Calculated properties

GeSi5N8 (I-4)
functional: HSE06@PBE
calculated largest spacing between adjacent energy levels near the Fermi level: 5.064 eV
calculated HOMO-LUMO energy gap ΔE_HL: 5.064 eV

SnGeSi2O8 (C2/m), neutral Ge-on-Si antisite, 36-atom cell
functional: HSE06@PBE
calculated largest spacing between adjacent energy levels near the Fermi level: 4.412 eV
calculated HOMO-LUMO energy gap ΔE_HL: 4.412 eV

magnesium germanium diphosphide (Pna21), Si on the Ge site, 1-in-8 replacement
functional: HSE06 hybrid DFT
calculated largest spacing between adjacent energy levels near the Fermi level: 2.178 eV
calculated HOMO-LUMO energy gap ΔE_HL: 2.178 eV
lab value: undoped MgGeP2 (sphalerite, F-43m): band gap 2.0 eV

CdHgSTe (Pmm2), under +2% of biaxial strain in the (001) plane ({001} on the underlying tetragonal axes)
functional: HSE06+D3(BJ)
calculated largest spacing between adjacent energy levels near the Fermi level: 0.524 eV
calculated HOMO-LUMO energy gap ΔE_HL: 0.524 eV

GaAl3O6 (R3)
functional: HSE06@PBE
calculated largest spacing between adjacent energy levels near the Fermi level: 6.658 eV
calculated HOMO-LUMO energy gap ΔE_HL: 6.658 eV
lab value: GaAl3O6 (alloy, R-3c): band gap 7.88 eV (film, XPS energy-loss onset)

rhodochrosite (manganous carbonate) (R-3c)
functional: B3LYP
calculated largest spacing between adjacent energy levels near the Fermi level: 5.285 eV
calculated HOMO-LUMO energy gap ΔE_HL: 5.285 eV
largest on-site spin moment: 4.279 μB
lab value: ordered moment 5 μB (calcite, for Mn)

β-AgI (P63mc)
functional: HSE06@PBE
calculated largest spacing between adjacent energy levels near the Fermi level: 2.500 eV
calculated HOMO-LUMO energy gap ΔE_HL: 2.500 eV
lab value: band gap 2.8 eV

Ga2AlP3 (P3m1), neutral Ga vacancy (site 3 of 4), 48-atom cell
functional: DFT (PBEsol)
remark: doubtful: the moment doesn't fit the electron count, so bands are partly filled on this k-mesh
calculated largest spacing between adjacent energy levels near the Fermi level: 0.964 eV
calculated HOMO-LUMO energy gap ΔE_HL: 0.000 eV

GeSi3 (C2/m), neutral H in an interstitial position, periodic cell with 32 atoms
functional: rSCAN
calculated largest spacing between adjacent energy levels near the Fermi level: 0.504 eV
calculated HOMO-LUMO energy gap ΔE_HL: 0.000 eV

GeSi2O6 (C2), Al on the Si site, x_Al = 25%
functional: DFT (PBE)
calculated largest spacing between adjacent energy levels near the Fermi level: 3.990 eV
calculated HOMO-LUMO energy gap ΔE_HL: 0.000 eV

RbLaS2 (R-3m), P on the S site, 1-in-14 replacement
functional: r2SCAN meta-GGA
calculated largest spacing between adjacent energy levels near the Fermi level: 1.603 eV
calculated HOMO-LUMO energy gap ΔE_HL: 0.577 eV
lab value: RbLaS2 (R-3m): band gap 3.84 eV (doped, band edge in photoluminescence excitation)

W3MoS8 (Pmm2), Br substituting for S (site 2 of 4), 1 in 16
functional: PW91
calculated largest spacing between adjacent energy levels near the Fermi level: 0.574 eV
calculated HOMO-LUMO energy gap ΔE_HL: 0.000 eV
lab value: Mo0.25W0.75S2 (alloy, P63/mmc): band gap 2.27 eV (1 layer, 300 K, scanning tunnelling spectroscopy)

alpha-NaFeO2-type SrHfN2 (R-3m), neutral Sr interstitial, 28-atom cell
functional: PW91
calculated largest spacing between adjacent energy levels near the Fermi level: 0.662 eV
calculated HOMO-LUMO energy gap ΔE_HL: 0.000 eV

Al4PAs3 (Cm), neutral P antisite on the As site (site 2 of 4), periodic cell with 32 atoms
functional: HSE06@PBE
remark: doubtful
calculated largest spacing between adjacent energy levels near the Fermi level: 2.009 eV

zinc-blende boron monophosphide (F-43m), Hg on the B site, 1-in-27 replacement
functional: HSE06 hybrid DFT
calculated largest spacing between adjacent energy levels near the Fermi level: 1.075 eV
calculated HOMO-LUMO energy gap ΔE_HL: 0.000 eV
lab value: undoped BP (F-43m): band gap 2.0 eV (298 K)

NbVO5 (Cc)
functional: HSE06 hybrid DFT
calculated largest spacing between adjacent energy levels near the Fermi level: 3.327 eV
calculated HOMO-LUMO energy gap ΔE_HL: 3.327 eV